Task: estimate the DFT (r2SCAN) result for MgVO3 (Cmcm).
Answer: a 5.252 Å, lattice parameter b 10.10 Å and c-axis lattice parameter 5.226 Å

Task: estimate the DFT (r2SCAN) result for orthorhombic AuAg<sub>4</sub>In<sub>7</sub> (Amm2).
Answer: a 5.712 Å, lattice parameter b 9.971 Å and c-axis lattice parameter 9.306 Å

In experiments on YB2 (P6/mmm), a = 3.304, c = 3.843 Å (polycrystal, X-ray diffraction).
Q: What does DFT (r2SCAN) give for AlB2-type YB2 (P6/mmm)?
A: The a is 3.300 Å and the c-axis lattice parameter is 3.864 Å.

Q: What does r²SCAN+D3(BJ) give for selenium replacing sulfur (site 1 of 2) in monoclinic In<sub>3</sub>Ga<sub>3</sub>S<sub>2</sub>Te<sub>4</sub> (Cm) (1 of 6 replaced)?
A: The a is 18.83 Å, the lattice parameter b is 4.019 Å, the c-axis lattice parameter is 10.36 Å, the average distance from the dopant site to its 3 nearest neighbors is 2.584 Å and the relative change in volume per atom is 0.655 %.

Task: estimate the r²SCAN+D3(BJ) result for Rh substituting for As in beta-As2Te3 (R-3m) (1 in 14).
Answer: a 4.029 Å, c-axis lattice parameter 29.63 Å, average distance from the dopant site to its 6 nearest neighbors 2.685 Å and relative change in volume per atom -1.252 %

Q: What does DFT (r2SCAN) give for Y4TeSe2 (R-3m)?
A: The a is 4.061 Å and the c-axis lattice parameter is 40.34 Å.

Q: What does DFT (r2SCAN) give for indium replacing cadmium (site 2 of 2) in monoclinic ordered Mg<sub>0.2</sub>Cd<sub>0.4</sub>Hg<sub>0.4</sub>Te (Cm) (1 of 6 replaced)?
A: The a is 8.100 Å, the lattice parameter b is 4.671 Å, the c-axis lattice parameter is 18.93 Å, the average distance from the dopant site to its 4 nearest neighbors is 2.891 Å and the relative change in volume per atom is 1.188 %.

Task: estimate the DFT (r2SCAN) result for silver replacing zinc in LiNbO3-type zinc metatitanate (25% Ag-doped).
Answer: a 5.139 Å, c-axis lattice parameter 13.85 Å, average distance from the dopant site to its 6 nearest neighbors 2.279 Å and relative change in volume per atom 2.934 %

Task: estimate the DFT (r2SCAN) result for HfZr4TiSi4 (P4/m).
Answer: a 6.961 Å and c-axis lattice parameter 3.735 Å

Task: estimate the DFT (r2SCAN) result for cubic Cs<sub>2</sub>KIrF<sub>6</sub> (Fm-3m).
Answer: a 9.100 Å

Q: What does DFT (r2SCAN) give for zirconium replacing titanium (site 2 of 2) in rhombohedral Ti<sub>4</sub>TaV<sub>3</sub>C<sub>4</sub> (R3m) (1 of 8 replaced)?
A: The a is 6.012 Å, the c-axis lattice parameter is 14.54 Å, the average distance from the dopant site to its 3 nearest neighbors is 2.238 Å and the relative change in volume per atom is 2.087 %.

Q: What does DFT (r2SCAN) give for antimony replacing germanium in tetragonal YTaGe (P4/nmm) (1 of 8 replaced)?
A: The a is 4.041 Å, the c-axis lattice parameter is 7.842 Å, the average distance from the dopant site to its 9 nearest neighbors is 2.980 Å and the relative change in volume per atom is 1.284 %.

Q: What does DFT (r2SCAN) give for Sc8C3Se3O (R-3m)?
A: The a is 6.890 Å and the c-axis lattice parameter is 18.13 Å.

Task: estimate the DFT (r2SCAN) result for monoclinic Hf<sub>4</sub>FeNiAs<sub>2</sub> (Pm).
Answer: a 5.276 Å, lattice parameter b 3.660 Å, c-axis lattice parameter 7.501 Å, density ρ 11.84 g/cm³, average nearest-neighbor distance 2.516 Å and average distance from Hf to its 7 nearest neighbors 2.773 Å

Q: What does DFT (r2SCAN) give for Se substituting for Zn in stannite Cu2ZnGeS4 (I-42m) (1 in 4)?
A: The a is 5.369 Å, the c-axis lattice parameter is 10.54 Å, the average distance from the dopant site to its 4 nearest neighbors is 2.656 Å and the relative change in volume per atom is 2.497 %.

Q: What does DFT (r2SCAN) give for Ga substituting for Si (site 2 of 3) in WGeSi (Fmm2) (1 in 12)?
A: The a is 4.621 Å, the lattice parameter b is 4.621 Å, the c-axis lattice parameter is 24.10 Å, the average distance from the dopant site to its 10 nearest neighbors is 2.686 Å and the relative change in volume per atom is 0.418 %.

Q: What does DFT (r2SCAN) give for sulfur replacing tellurium in tetragonal Cu<sub>2</sub>ZnGeTe<sub>4</sub> (I-4) (1 of 16 replaced)?
A: The a is 5.990 Å, the c-axis lattice parameter is 11.86 Å, the average distance from the dopant site to its 4 nearest neighbors is 2.338 Å and the relative change in volume per atom is -2.225 %.

Task: estimate the DFT (r2SCAN) result for the point defect Ni_Ir in BiIrTi6 (Pm-3) (1/4 substitution).
Answer: a 5.129 Å, average distance from the dopant site to its 12 nearest neighbors 2.843 Å and relative change in volume per atom -0.318 %

In the lab, Ta2Ni (I4/mcm) shows a = 6.216, c = 4.872 Å (diffraction).
Q: What does DFT (r2SCAN) give for CuAl2-type Ta<sub>2</sub>Ni?
A: The a is 6.188 Å and the c-axis lattice parameter is 4.842 Å.

Task: estimate the DFT (r2SCAN) result for Mn substituting for Mo in cubic perovskite BaMoO3 (Pm-3m) (1 in 8).
Answer: a 4.058 Å, average distance from the dopant site to its 6 nearest neighbors 2.135 Å and relative change in volume per atom 1.517 %

In the lab, CrCl3 (R-3) shows a = 6 Å (FeCl3 type). In the lab, CrCl3 (hexagonal) shows a density of 2.87 g/cm³ (298 K).
Task: estimate the rev-vdW-DF2 result for rhombohedral chromium(III) chloride (R-3).
Answer: a 5.948 Å, c-axis lattice parameter 17.10 Å, density ρ 3.011 g/cm³, average nearest-neighbor distance 2.341 Å and average layer spacing d<sub>avg</sub> 5.699 Å

Q: What does rVV10 give for arsenic replacing tellurium (next to 2 Mo and 1 V) in orthorhombic ordered VW<sub>0.5</sub>Mo<sub>0.5</sub>Te<sub>4</sub> (Pmm2) (1 of 16 replaced)?
A: The a is 3.604 Å, the lattice parameter b is 13.76 Å, the c-axis lattice parameter is 6.302 Å, the average distance from the dopant site to its 3 nearest neighbors is 2.540 Å and the relative change in volume per atom is -1.240 %.

Task: estimate the DFT (r2SCAN) result for tin replacing arsenic in tetragonal Fe<sub>2</sub>NiAs (I4/mmm) (1 of 9 replaced).
Answer: a 3.542 Å, c-axis lattice parameter 7.849 Å, average distance from the dopant site to its 12 nearest neighbors 2.648 Å and relative change in volume per atom 1.178 %

Task: estimate the DFT (r2SCAN) result for Fe substituting for Ni in Ti2NiB2 (P4/mbm) (1 in 8).
Answer: a 5.535 Å, c-axis lattice parameter 3.373 Å, average distance from the dopant site to its 4 nearest neighbors 2.235 Å and relative change in volume per atom -0.090 %

Measurements on Fe3B (Pnma) find a = 5.43, b = 6.66, c = 4.45 Å (polycrystal, X-ray and electron diffraction, on the paper's own axes). Measurements on Fe3B (tetragonal, I-4) find a density of 7.3 g/cm³.
Task: estimate the DFT-PBEsol result for Fe3B (Pnma).
Answer: a 5.245 Å, lattice parameter b 6.522 Å, c-axis lattice parameter 4.320 Å, density ρ 8.016 g/cm³, average nearest-neighbor distance 2.044 Å and minimum nearest-neighbour distance 2.031 Å

Task: estimate the DFT (r2SCAN) result for chlorine replacing oxygen (site 5 of 5) in orthorhombic MgSn<sub>2</sub>O<sub>5</sub> (Cmc2<sub>1</sub>) (5% Cl-doped).
Answer: a 3.925 Å, lattice parameter b 10.51 Å, c-axis lattice parameter 10.60 Å, average distance from the dopant site to its 3 nearest neighbors 2.514 Å and relative change in volume per atom 5.059 %

Task: estimate the DFT (r2SCAN) result for Zn substituting for Ti in anatase TiO2 (I41/amd) (1 in 10).
Answer: a 3.778 Å, c-axis lattice parameter 9.657 Å, average distance from the dopant site to its 6 nearest neighbors 2.040 Å and relative change in volume per atom 0.777 %

In experiments on CdGeO3 (Pnma), a = 5.261, b = 7.426, c = 5.211 Å (diffraction, on the paper's own axes).
Task: estimate the DFT (r2SCAN) result for cadmium metagermanate perovskite.
Answer: a 5.279 Å, lattice parameter b 7.446 Å and c-axis lattice parameter 5.225 Å

Q: What does DFT-PBEsol give for rhombohedral Au<sub>2</sub>SnSb (R3m)?
A: The a is 4.138 Å, the c-axis lattice parameter is 18.68 Å, the density ρ is 11.41 g/cm³, the average nearest-neighbor distance is 2.826 Å and the minimum nearest-neighbour distance is 2.804 Å.

Q: What does DFT (r2SCAN) give for lutetium replacing tin in L12 Pd<sub>3</sub>Sn (12.5% Lu-doped)?
A: The a is 4.009 Å, the average distance from the dopant site to its 12 nearest neighbors is 2.853 Å and the relative change in volume per atom is 0.574 %.

Q: What does DFT (r2SCAN) give for gallium replacing indium in trigonal LaCuIn (P31m) (1 of 9 replaced)?
A: The a is 7.538 Å, the c-axis lattice parameter is 4.241 Å, the average distance from the dopant site to its 12 nearest neighbors is 3.145 Å and the relative change in volume per atom is -1.220 %.

Task: estimate the DFT (r2SCAN) result for CaLa2Ni2 (Cmmm).
Answer: a 4.192 Å, lattice parameter b 16.57 Å, c-axis lattice parameter 3.842 Å, density ρ 5.416 g/cm³, average nearest-neighbor distance 2.900 Å and minimum nearest-neighbour distance 2.683 Å